DFT results

- Hf2ReS3Se2Te (space group Cm): r2SCAN+rVV10 atomic volume 23 Å^3/atom
- Mg4HfZrFe2Rh8 (space group I4/mmm): DFT-PBEsol atomic volume 15 Å^3/atom
- Ba2AuAs (space group Fm-3m): PBE0-1/3 atomic volume 32 Å^3/atom
- Co (cobalt metal) (space group P6/mmm): DFT (LDA) atomic volume 10 Å^3/atom [experiment: Co (Fm-3m): volume = 11.17 Å³/atom (diffraction)]